First-principles data

With DFT-PBEsol, we obtain for cubic GaP a theoretical band gap of 1.5 eV. Experimentally, GaP (F-43m) has a band gap of 2.35 eV (sphalerite, 298 K).
Calculations on monoclinic Cd3 Te4 Zn1 in Cm, monoclinic ((001) biaxial strain, ε = -3%) with DFT-r2SCAN (remark: doubtful) yield an E_strained − E_unstrained of 12.21 meV atom⁻¹.
Calculations on KTlTeCl6 in P42/mmc (at 1.5 GPa) with DFT (LDA) yield a mean atomic volume of 25 Å^3/atom.
Calculations on monoclinic Mg3 Se1 Te2 in C2/m, monoclinic with DFT (LDA) yield a theoretical band gap of 0.2 eV.
Calculations on hexagonal C1 Mo1 N1 Ru1 in P-6m2, hexagonal (under an applied pressure of 2 GPa) with MACE-MPA-0 (machine-learned potential) yield a mean atomic volume of 10 Å^3/atom.
Calculations on orthorhombic Si2 Ta1 Ti1 in Cmmm, orthorhombic with DFT-PBEsol yield a lowest optical phonon frequency at Γ (imaginary shown as negative) of 30.83 cm⁻¹.
Calculations on marcasite-type RuSb2 in Pnnm (+2.4% biaxial strain in the (001) plane, other dimensions held) with DFT-PBE yield an average distance from each atom to its closest neighbor of 2.714 Å, a smallest first-neighbour distance of ruthenium of 2.714 Å and a longest Ru bond length in the first coordination shell of 2.716 Å.
Calculations on orthorhombic Ge2 Li1 N3 in Cmc21, orthorhombic with DFT (LDA) yield a formation enthalpy of -0.7 eV/atom.
With WC, we obtain for an isolated sheet of Mo1 Re1 S4 (under an in-plane biaxial strain of -0.8%) a theoretical band gap of 0.0 eV.
With DFT (LDA), we obtain for tetragonal Co2 Fe2 Pd1 in I4mm, tetragonal a formation enthalpy of 0.1 eV/atom.
With MACE-MPA-0 (machine-learned potential), we obtain for Pb2SnTiO6 in P4/mmm a Voigt–Reuss–Hill shear modulus of 80.81 GPa, a VRH Young's modulus of 207.7 GPa, a C11 of 274.2 GPa, a C12 of 109.2 GPa, a C13 of 106.2 GPa and a C33 of 259.2 GPa.
With DFT-r2SCAN, we obtain for tetragonal Cd2 Co1 Ge2 O7 in P-421m, tetragonal a largest local spin magnetic moment μ_spin of 2.660 Bohr magnetons.
Calculations on monoclinic In1 N8 Sc7 in C2/m, monoclinic with DFT-PBEsol (remark: doubtful: it includes the strain energy of another functional's geometry) yield a formation enthalpy of -2.1 eV/atom.
With PBE+D3(BJ), we obtain for WZ InP a mean atomic volume of 26 Å^3/atom. Experiment gives InP (F-43m) a volume of 25.27 Å³/atom (diffraction).
With DFT (LDA), we obtain for Ta2Nb3N5 in R-3m a near-Fermi-level density of states (DOS, window half-width ≈ 0.2 eV) of 0.462 states/eV per atom.
Calculations on trigonal Cd4 S1 Se1 Te2 in P3m1, trigonal with revPBE yield a mean atomic volume of 33 Å^3/atom.